{"formula": "I3Sb", "sg": "P-31m", "xc": "DFT (r2SCAN)", "computed minimum direct energy gap [eV]": 2.026, "measured": "I3Sb (R-3): band gap 2.3 eV"}
{"formula": "Co2FeSn", "sg": "P4/mmm", "xc": "SevenNet-0 (machine-learned potential)", "remark": "doubtful: it relaxed to a cell whose proportions differ from the given one's by over 8%; without LO-TO splitting", "top zone-centre optical mode [1/cm]": 235}
{"formula": "ordered Ba0.5Sr0.25Ca0.25Se0.75S0.25", "sg": "Pm", "xc": "SevenNet-l3i5 (machine-learned potential)", "V/N [Å^3/atom]": 32.1}
{"formula": "Al4HfIr5", "sg": "P4/mmm", "xc": "DFT-PBEsol", "remark": "without LO-TO splitting", "top zone-centre optical mode [1/cm]": 439}
{"formula": "PSr", "sg": "C2/m", "xc": "r2SCAN+D4", "mean density of states in a window of roughly ±0.2 eV centred on EF [states/eV per atom]": 0.508}
{"formula": "C14N2H6SeO", "sg": "P1", "xc": "mTASK", "computed minimum direct energy gap [eV]": 2.235}
{"formula": "Li14Mn2O9", "sg": "P-3", "case": "under biaxial strain of +1% in the (0001) plane", "xc": "DFT-PBEsol", "largest on-site spin moment [μ_B]": 3.792, "ΔE vs. the undeformed cell [meV per atom]": 0.802, "half-trace of the in-plane stress tensor (compression negative) [GPa]": 1.379}
{"formula": "C5H5BrClN", "sg": "Pca21", "xc": "r2SCAN+D3(BJ)", "minimum optical phonon frequency ω_min at the Γ point (imaginary modes negative) [1/cm]": 17.42}
{"formula": "CSe2", "sg": "P42/mnm", "xc": "r2SCAN+D3(BJ)", "remark": "doubtful", "direction-averaged hole mass mh (harmonic mean) [m_e]": 1.124}
{"formula": "C8H6N2O2Te4", "sg": "P-1", "xc": "r2SCAN+D3(BJ)", "longest H–neighbour distance in the first coordination sphere [angstrom]": 1.091}
{"formula": "Mg2O3Te2Zn3", "sg": "P1", "xc": "DFT-PBEsol", "E_form [eV per atom]": -1.22}
{"formula": "MgPbSe3Zn", "sg": "P3m1", "xc": "hybrid DFT (HSE06)", "computed minimum direct energy gap [eV]": 1.587}
{"formula": "CoTa5W4", "sg": "P4/mmm", "xc": "DFT (r2SCAN)", "mean density of states in a window of roughly ±0.2 eV centred on EF [states/eV per atom]": 0.626}
{"formula": "Cu3Ni3Sn2", "sg": "Pm", "case": "under biaxial strain of -2.4% in the (010) plane", "xc": "PET-MAD-S 1.6 (machine-learned potential)", "V/N [Å^3/atom]": 12.8}
{"formula": "BaO6SbSrY", "sg": "I-4", "xc": "DFT-PBEsol", "V/N [Å^3/atom]": 14.4}
{"formula": "RhSi2Zn", "sg": "Pmmn", "xc": "PET-OMat-S (machine-learned potential)", "E_form [eV per atom]": -0.29}
{"formula": "ZrHf2N", "sg": "P4/nmm", "xc": "DFT (r2SCAN)", "C33 [GPa]": 197.4, "C44 [GPa]": 97.76, "isotropic Poisson ratio (VRH)": 0.249, "speed of sound (longitudinal, polycrystalline) [km/s]": 4.877, "isotropic aggregate VS [km/s]": 2.818, "elastic Debye temperature θD [K]": 359.3}
{"formula": "Sr2MgPd4Sb3", "sg": "P-4m2", "case": "+2.4% biaxial strain in the (100) plane", "xc": "DFT-PBEsol", "remark": "doubtful", "ΔE vs. the undeformed cell [meV per atom]": 11.34}
{"formula": "Al3CuNiPdZr3", "sg": "P-6", "case": "under biaxial strain of +1.5% in the (11-20) plane", "xc": "hybrid DFT (HSE06)", "V/N [Å^3/atom]": 16.9}
{"formula": "TaRh", "sg": "P21/m", "xc": "hybrid DFT (HSE06)", "V/N [Å^3/atom]": 15.7}
{"formula": "Cu3Au-type Pt3Sn", "case": "+1% uniaxial strain parallel to [111]", "xc": "PET-OMAD-S (machine-learned potential)", "V/N [Å^3/atom]": 16.1, "measured": "unstrained Pt3Sn (Pm-3m): volume 16.00 Å³/atom (diffraction)"}
{"formula": "Ga6P4SbAs", "sg": "C222", "xc": "DFT (r2SCAN)", "E_form [eV per atom]": -0.43}
{"formula": "Zn4S2SeTe", "sg": "P3m1", "xc": "DFT (r2SCAN)", "effective mass of electrons [m_e]": 0.17}
{"formula": "AlC2SeTi4", "sg": "P-6m2", "xc": "rSCAN", "remark": "doubtful: it includes the strain energy of another functional's geometry", "E_form [eV per atom]": -1.02}
{"formula": "Pd2InTe", "sg": "P-6m2", "xc": "BLYP", "mean density of states in a window of roughly ±0.2 eV centred on EF [states/eV per atom]": 0.585, "mean Fermi velocity ⟨vF⟩ [10⁵ m/s]": 4.439, "Voigt–Reuss–Hill shear modulus [GPa]": 23.11, "VRH-averaged elastic modulus E [GPa]": 63.01, "C11 [GPa]": 100.0, "C12 [GPa]": 68.75}
{"formula": "GaInO4Zn", "sg": "R3m", "case": "under biaxial strain of -1.5% in the (11-20) plane", "xc": "DFT-PBEsol", "effective mass of electrons [m_e]": 0.19, "measured": "unstrained GaInO4Zn (R-3m): electron mass 0.2 m_e (Seebeck coefficient against carrier density)"}
{"formula": "FeGe2MnZr", "sg": "I-4m2", "case": "under an applied pressure of 6 GPa", "xc": "DFT (LDA)", "magnetic moment [Bohr magnetons per atom]": 0.66}
{"formula": "LiIrPb2O6", "sg": "R3", "xc": "DFT-PBEsol", "computed E_gap [eV]": 0.00}
{"formula": "V5CuSi2", "sg": "P-4m2", "xc": "PET-OMat-S (machine-learned potential)", "E_form [eV per atom]": -0.29}
{"formula": "IrRh8RuV2", "sg": "C2/m", "case": "sheared by +3.6% between the [100] and [010] axes", "xc": "SevenNet-0 (machine-learned potential)", "ΔE vs. the undeformed cell [meV per atom]": 5.168, "shear stress component [GPa]": 3.303}
{"formula": "CoRu3Sc2", "sg": "R-3m", "case": "+1% uniaxial strain parallel to [0001]", "xc": "DFT-PBEsol", "unit-cell edge length a [angstrom]": 5.053, "lattice constant c [angstrom]": 12.37, "ρ_calc [g/cm^3]": 8.235, "⟨dNN⟩ [angstrom]": 2.670, "shortest Sc–X distance (X in the first shell) [angstrom]": 2.959, "longest Sc–neighbour distance in the first coordination sphere [angstrom]": 3.098}
{"formula": "CoPtRh3Al3", "sg": "P4mm", "xc": "DFT (r2SCAN)", "remark": "doubtful", "mean density of states in a window of roughly ±0.2 eV centred on EF [states/eV per atom]": 0.627}